Crystal	Symmetry	System	Theory	Remark	Result	observed
WSeTe	P-3m1	sheet, 1 layer	PBE+D3(BJ)	-	cleavage energy Ecl 0.6 J m-2	-
GaAl2N3	Cm	neutral N vacancy (site 3 of 6), 36-atom cell	PBE+D3	doubtful: the moment doesn't fit the electron count, so bands are partly filled on this k-mesh	calculated largest energy gap near the Fermi level 2.013 eV; calculated ε(lowest unoccupied) − ε(highest occupied) 0.000 eV	GaAl2N3 (alloy, P63mc): band gap 4.87 eV (film, optical transmittance and reflectance)
TiMo2TaS8	No. 25	neutral Mo-site vacancy (site 2 of 2), 24-atom supercell, elemental reference states	r2SCAN+D3(BJ)	-	E_form 5.7 eV	-
(100)-oriented ordered MnSi0.5Ge0.5 surface	No. 4	t_film = 13.7 Å	DFT (LDA)	doubtful: it includes the strain energy of another functional's geometry	surface formation energy 2.2 J m-2	-
(11-20)-oriented CuPt-ordered InP0.5As0.5 surface	-	t_film = 6.3 Å	PBE0@PBE	-	calculated electronic band gap 1.7 eV	-
(11-20)-oriented AgCuAl3 surface	No. 156	t_film = 8.4 Å	DFT-r2SCAN	-	surface formation energy 0.9 J m-2	-
(010)-oriented BiSb3Se2Te4 surface	No. 8	t_film = 6.3 Å	DFT-PBE	-	EA 4.3 eV	-
MoSiC2	P3m1	-	DFT-PBEsol	-	DOS near EF (about ±0.4 eV) 0.396 states/eV per atom	-
(001)-oriented Ni surface	No. 225	t_film = 3.5 Å	DFT-PBEsol	-	work function Φ 5.2 eV	work function 5.22 eV ((001) face)
Pb2ScNbO6	No. 38	neutral Cu interstitial defect, periodic cell with 30 atoms	DFT-PBEsol	-	greatest distance moved by any host atom 0.799 angstrom	-
orthorhombic GeSe	-	sheet, 4 layers thick	HSE06@PBE	-	calculated electronic band gap 1.3 eV	GeSe (Pnma): band gap 1.26 eV (nanostructure, 4 layers, diffuse reflectance)
LaRuSi	No. 129	Ni substitutional on Ru, 1/8 substitution	SCAN	doubtful: it includes the strain energy of another functional's geometry	energy of substitution 0.4 eV	-